DFT results

HgTe [P63mc] | DFT-LDA | volume: 34 Å^3/atom [experiment: HgTe (F-43m): volume 33.70 Å³/atom (diffraction)]
Mo2SSeTe2 [#8], +6.75% shear strain between [100] and [010] | rVV10 | hole conductivity effective mass (directional harmonic mean): 1.411 mₑ | strain energy per atom: 5.137 meV per atom | τ: 0.939 GPa
Ti6SeS5 [P-6m2], +1.5% biaxial strain in the (0001) plane | PET-OMat-S (machine-learned potential) | strain energy per atom: 3.488 meV per atom | direction-averaged in-plane stress σ_ip (positive for tension): 2.381 GPa
Lu2Bi2AsCl [#156] | LDA+SOC | computed band gap: 0.0 eV